According to r²SCAN, Rb$_{4}$AuI$_{2}$Cl (space group P$\bar{1}$) has a CBM effective mass of 0.80 m0.
According to DD-RSH-CAM, alpha-CO (space group P213) (at 0.5 GPa) has a calculated bandgap of 12.5 eV.
At the TPSS level, CsOsF$_{6}$ (space group R$\bar{3}$m) (-0.5% uniaxial strain parallel to [1$\bar{1}$00]) shows a net spin moment of 0.4 μ_B/atom.
According to r²SCAN, Nb$_{3}$WMo$_{3}$ (space group Fmm2) (-0.75% uniaxial strain parallel to [010]) has a density of electronic states g(E) within roughly 0.2 eV on either side of the Fermi level of 0.582 states/eV per atom, an energy relative to the unstrained structure of 0.601 meV atom⁻¹ and an axial stress under uniaxial loading (tensile positive) of -1.627 GPa.
According to PBEsol+DMFT, RuNi$_{12}$Ga$_{3}$ (space group P4/mmm) has a largest long-lived d-shell local moment in the paramagnetic state of 0.449 μ_B, a max. instantaneous d moment of 1.582 μ_B and a quasiparticle mass renormalisation of 1.681.
According to PBEsol, Fe$_{3}$Ir$_{3}$Co$_{8}$ (space group Cmmm) (+3% uniaxial strain parallel to [010]) has a net spin moment of 1.5 μ_B/atom.
At the HSE06 level, MgZrCu (space group P4/nmm) shows an average volume per atom of 19 A^3/atom.
At the HSE06 level, Pb$_{5}$HgS$_{6}$ (space group C2/m) shows a calculated smallest direct gap of 1.450 eV.
According to r²SCAN+rVV10, GeC (space group P3m1) (-3% biaxial strain in the (0001) plane) has a lattice parameter a of 2.794 Å, a lattice constant c of 10.64 Å, a density ρ of 5.863 g/cc, a ⟨d$_{NN}$⟩ of 1.852 Å, a shortest C–neighbor distance in the first coordination shell of 1.677 Å and a longest C–neighbour distance in the first coordination sphere of 1.981 Å.
At the r²SCAN+SOC level, MgTaRh$_{2}$ (space group Fm$\bar{3}$m) shows a density of electronic states g(E) within roughly 0.2 eV on either side of the Fermi level of 0.701 states/eV per atom.
According to optPBE-vdW, Sn$_{4}$SiCGe$_{4}$ (space group P1) ((001)-plane biaxial strain: +1%) has an energy relative to the unstrained structure of 1.647 meV atom⁻¹ and a ⟨σ$_{∥}$⟩ (tension positive) of 1.109 GPa.
At the r²SCAN level, Nb$_{2}$RuIrO$_{8}$ (space group Imm2) shows a largest single-site spin moment (m$_{max}$) of 0.725 μ_B.
According to GW (G0W0@r²SCAN), ordered Mg$_{0.5}$Zn$_{0.5}$S$_{0.5}$Se$_{0.5}$ (space group Pm) ((001)-plane biaxial strain: -1.6%) has a calculated bandgap of 3.6 eV.
At the SevenNet-l3i5 (machine-learned potential) level, Mg$_{3}$SnSi$_{2}$O$_{8}$ (space group C2/m) shows a formation energy from the elements of -2.4 eV atom⁻¹.
At the PBEsol+D3 level, H$_{5}$PCl$_{2}$ (space group Imm2) shows an average volume per atom of 16 A^3/atom.
At the LDA level, LuNiZn4 (space group F-43m) shows a density of electronic states g(E) within roughly 0.2 eV on either side of the Fermi level of 0.604 states/eV per atom.
At the HSE12 level, Rb2LiAuH6 (space group I4/mmm) shows a CBM effective mass of 0.88 m0.
At the MACE-MPA-0 (machine-learned potential) level, Nb$_{4}$Mn$_{2}$Ir$_{4}$NiPtAl$_{4}$ (space group I$\bar{4}$2m) shows a lowest zone-center optical phonon frequency (negative if imaginary) of 38.87 cm-1.
At the PBEsol level, NiAg (space group Pmma) (spins alternating (010) planes) shows an average volume per atom of 14 A^3/atom.
According to r²SCAN, SiN$_{2}$ (space group Pa$\bar{3}$) ((001)-plane biaxial strain: -2.4%) has a CBM effective mass of 0.69 m0.
At the PET-OMAD-S (machine-learned potential) level, Sr$_{4}$Au$_{3}$Sb (space group I4/mmm) ((001)-plane biaxial strain: -2%) shows an average volume per atom of 27 A^3/atom.
At the PET-OMat-S (machine-learned potential) level, CoNiSn2 (space group P21/m) shows a formation energy from the elements of 0.0 eV atom⁻¹.
According to mBJ, zircon-type LuVO4 (space group I41/amd) has a CBM effective mass of 1.66 m0.
At the PBEsol level, ordered K$_{0.5}$Na$_{0.5}$TaO$_{3}$ (space group Amm2) ((100)-plane biaxial strain: -1.5%) shows an average volume per atom of 12 A^3/atom.
According to WC, Pt$_{2}$In (space group P6$_{3}$/mmc) ((0001)-plane biaxial strain: -2%) has a density of electronic states g(E) within roughly 0.2 eV on either side of the Fermi level of 0.269 states/eV per atom, an energy relative to the unstrained structure of 18.90 meV atom⁻¹ and a ⟨σ$_{∥}$⟩ (tension positive) of -9.385 GPa.
According to HSE06, Pb4GeSi7 (space group P3m1) (at 2 GPa) has a calculated bandgap of 0.0 eV.
At the r²SCAN+SOC level, MgVIr$_{4}$Ga$_{2}$ (space group P4/mmm) shows a net spin moment of 0.1 μ_B/atom.
At the PBEsol level, MnCo2Sn (space group I4/mmm) (remark: not the ground state) shows a net spin moment of 0.0 μ_B/atom. In experiments on MnCo2Sn (Fm-3m), the saturation moment per atom is 1.27 μB (saturation magnetisation).
At the r²SCAN level, ordered ScTa$_{0.5}$Nb$_{0.5}$O$_{4}$ (space group Pnc2) ((001)-plane biaxial strain: -1.2%) shows a longest Nb–neighbour distance in the first coordination sphere of 2.141 Å and a strain perpendicular to the (001) plane of 1.035 %.
At the EAM (force field) level, TiCu2Al (space group Fm-3m) (-2.4% biaxial strain in the (111) plane) shows an average volume per atom of 14 A^3/atom. Experimentally, unstrained TiCu2Al (Fm-3m) has a volume of 13.66 Å³/atom (diffraction).
At the vdW-DF3-opt2 level, ZnSe (space group P4$_{2}$/mnm) shows an average volume per atom of 24 A^3/atom. As measured, ZnSe (F-43m) has a volume of 22.55 Å³/atom (diffraction).
At the PBEsol level, Ag$_{3}$PrBi$_{2}$ (space group P$\bar{3}$m1) shows a formation energy from the elements of -0.2 eV atom⁻¹.